NiTiGe₂Si₂ (space group C2) by GGA-PBE → density of states within about 0.2 eV of the Fermi energy 0.569 states/eV per atom
ferroelectric lithium niobate by GGA-PBE → orientationally averaged effective hole mass (harmonic average) 2.036 m₀
LiRbF₂ (space group C2/c), uniaxial [100] strain of +0.8% by MACE-MPA-0 (machine-learned potential) → strain-induced change in total energy 0.151 meV atom⁻¹, uniaxial stress (+ tensile, − compressive) 0.355 GPa
Al₂CuRu (space group Cmme) by MACE-MPA-0 (machine-learned potential) → average volume per atom 14 Å^3/atom
Ba2RuNbO6 (space group Fm-3m) by GGA-PBE → formation energy per atom -2.5 eV per atom
TiHfCd₂O₆ (space group I4/m) by vdW-DF-cx → orientationally averaged effective hole mass (harmonic average) 2.467 m₀
stannite copper cadmium tin selenide (space group I4̄2m), (001) plane strained biaxially by +1% by r²SCAN → average volume per atom 25 Å^3/atom; vs measured: unstrained Cu2CdSnSe4 (I-42m): volume 24.26 Å³/atom (diffraction)
GaFeCs₂S₄ (space group C2), (001) plane strained biaxially by +1.5% by LDA → unit-cell parameter a 7.293 angstrom, unit cell dimension b 11.92 angstrom, c 5.590 angstrom, density 3.850 g/cm^3, average distance from each atom to its closest neighbor 2.558 angstrom, shortest S–neighbor distance in the first coordination shell 2.232 angstrom
ZrHf₂WS₅Se₃ (space group Pm) by rev-vdW-DF2 → computed E_gap 0.0 eV
ZrHfN₂ (space group P6̄m2), P6̄m2-type order, 50% pairs of dissimilar atoms by GGA-PBE → E − E(P6̄m2 order, 17% unlike pairs) -1.624 meV atom⁻¹
Ag₂SrSi₂ (space group I4/mmm) by GGA-PBEsol → average volume per atom 20 Å^3/atom; vs measured: volume 20.11 Å³/atom (diffraction)
TiO2-II (space group Pbcn), +3% biaxial strain in the (010) plane by GGA-PBE (remark: doubtful) → lowest optical phonon frequency at Γ (imaginary shown as negative) 63.85 cm-1
GaAu₅ (space group R32) by GGA-PBEsol → average volume per atom 17 Å^3/atom
VCuSrF₇ (space group C2) by PBE+U → formation energy per atom -3.1 eV per atom
RuTe2 (space group Pa-3), +1% biaxial strain in the (001) plane by GGA-PBE → lowest optical phonon frequency at Γ (imaginary shown as negative) 96.85 cm-1
Zr₄Hf₃C₂N₅ (space group I4mm), (001) plane strained biaxially by +0.8% by PET-MAD-S 1.6 (machine-learned potential) → strain-induced change in total energy 2.521 meV atom⁻¹, mean in-plane stress σ∥ (positive = tensile) 4.079 GPa
Al₃GaO₆ (space group R3), (0001) plane strained biaxially by -1.2% by GGA-PBE → computed E_gap 4.7 eV; vs measured: Al3GaO6 (alloy, R-3c): band gap 7.88 eV (film, XPS energy-loss onset)
GaNaTe₂ (space group I4/mcm) by PET-OMat-S (machine-learned potential) (remark: without LO-TO splitting) → top zone-centre optical mode 219 cm-1
Au₄Pt (space group Im3̄m) by LDA → average volume per atom 20 Å^3/atom
BiAl₂Ni₄Sb (space group Pm), uniaxial [001] strain of -1% by PET-OMat-S (machine-learned potential) → strain-induced change in total energy 0.435 meV atom⁻¹, uniaxial stress (+ tensile, − compressive) -0.907 GPa
SiZr2GeO8 (space group Pmm2) by GGA-PBEsol → computed minimum direct band gap 1.691 eV
Ba2AlNbO6 (space group Fm-3m) by GGA-PBE (remark: doubtful) → orientationally averaged effective hole mass (harmonic average) 1.170 m₀
Al₆Sb₅As (space group Pm), uniaxial [100] strain of -1.5% by r²SCAN → orientationally averaged effective hole mass (harmonic average) 0.215 m₀
CoPtSi₂ (space group Pmc2₁) by GGA-PBE → bulk elastic modulus 187 GPa